Calculated properties

## monoclinic Nb3WC2 in Cm, under uniaxial strain of -0.5% in the [001] direction
DFT (PBEsol) results
calculated band gap: 0.0 eV

## trigonal ZrSiC2 in P3m1, +0.8% biaxial strain parallel to (0001)
HSE06@PBE results
calculated band gap: 1.7 eV

## tetragonal BaAl2SnO6 in I-42m
HSE06@PBE results
calculated band gap: 2.4 eV

## D023 MnPd3 in I4/mmm, spins alternating (001) planes
PW91 results
calculated band gap: 0.0 eV

## cubic NiSc in Pm-3m, under biaxial strain of +3% in the (001) plane, other dimensions fixed
WC results
calculated band gap: 0.0 eV

## NaCl-type TlBr, constrained to the TlCl lattice
DFT (PBE) results
calculated band gap: 1.8 eV
measured: unstrained TlBr (cubic, Pm-3m): band gap 2.68 eV (298 K)

## W3MoSe4Te4 in Pm, -1.2% uniaxial strain along [100]
HSE06@PBE results
calculated band gap: 1.3 eV

## α-MgH2 in P42/mnm
HSEsol results
calculated band gap: 4.7 eV

## trigonal Sc3InAl2N6 in P3m1
DFT (PBEsol) results
calculated band gap: 0.5 eV

## o-HfO2 in Pca21, under uniaxial strain of +1% in the [100] direction
HSE06@PBE results
calculated band gap: 6.3 eV
measured: unstrained HfO2 (amorphous): band gap 5.7 eV (electron energy loss spectroscopy)

## trigonal K2PtF6 in P-3m1
optB88-vdW results
calculated band gap: 2.4 eV

## rhombohedral ordered Ga0.5Al1.5O3 in R3, under uniaxial strain of -1% in the [0001] direction
DFT (PBE) results
calculated band gap: 4.6 eV
measured: Ga0.5Al1.5O3 (alloy, R-3c): band gap 7.88 eV (film, XPS energy-loss onset)

## PbSnO2, atomically thin sheet, isotropic in-plane strain of +3.2%
DFT (PBE) results
calculated band gap: 2.1 eV

## KCuInS3 in Imm2
PBE+D3(BJ) results
calculated band gap: 0.0 eV

## PtCo2Ni in P3m1, -2.4% uniaxial strain along [1-100]
revTPSS results
calculated band gap: 0.0 eV

## NbW2Mo in Cmm2, -3% biaxial strain in the (010) plane, other dimensions held
MS2 results
calculated band gap: 0.0 eV

## orthorhombic CsCu2Br3 in Cmcm, constrained to the CsCu2Cl3 lattice
HSE03 results
calculated band gap: 3.0 eV
measured: unstrained CsCu2Br3 (Cmcm): optical gap 3.89 eV (powder, photoluminescence excitation peak at room temperature)

## trigonal CdSiSb2 in P3m1
DFT (PBE) results
calculated band gap: 0.0 eV

## monoclinic ordered Mg0.2Zn0.8O in Cm, +1% biaxial strain parallel to (100)
DFT (r2SCAN) results
calculated band gap: 1.6 eV
measured: Mg0.2Zn0.8O (alloy, wurtzite, P63mc): optical gap 3.75 eV (film, 300 K, nominal composition, Mg fraction 0.1725 by EDX, Tauc plot of absorption)

## triclinic LuAgV4O12 in P-1, +1% biaxial strain parallel to (001)
PBE0 results
calculated band gap: 3.5 eV

## Co2HfV2 in I4/mmm
r2SCAN+rVV10 results
calculated band gap: 0.0 eV

## orthorhombic FeS2
GW (G₀W₀@PBE) results
calculated band gap: 0.7 eV

## monoclinic ordered Ga0.125Al0.875P in Pm, [010] axis strained by +2%, remaining dimensions unchanged
LAK results
calculated band gap: 2.3 eV

## rhombohedral Pb3CdSSe3 in R3m
DFT (PBEsol) results
calculated band gap: 0.3 eV

## LaGaO3 in C2/m
DFT (PBEsol) results
calculated band gap: 2.5 eV
measured: LaGaO3 (orthorhombic perovskite, Pnma): band gap 4.4 eV

## tetragonal TiIrO4 in I-4m2, under uniaxial strain of +2% in the [110] direction
DFT (LDA) results
calculated band gap: 0.0 eV

## CuPt-ordered InAs0.5Sb0.5, +0.75% biaxial strain parallel to (10-10)
DFT (PBEsol) results
calculated band gap: 0.0 eV
measured: InAs0.5Sb0.5 (alloy, zinc blende, F-43m): band gap 0.11 eV (film, 5 K, magneto-infrared transmission)

## sulvanite-type Cu3TaS4
HSEsol results
calculated band gap: 2.9 eV
measured: optical gap 2.7 eV (at an unstated temperature, by optical absorption)

## hexagonal NbMoS2Se2 in P-6m2
r2SCAN+D3(BJ) results
calculated band gap: 0.0 eV

## orthorhombic CsCu2Cl3 in Cmcm, constrained to the CsCu2Br3 lattice
HSEsol results
calculated band gap: 3.5 eV

## tetragonal MgSnSeTe in P4/mmm
DFT (LDA) results
calculated band gap: 0.0 eV

## AgSb2AlTe5 in P3m1
DFT (LDA) results
calculated band gap: 0.0 eV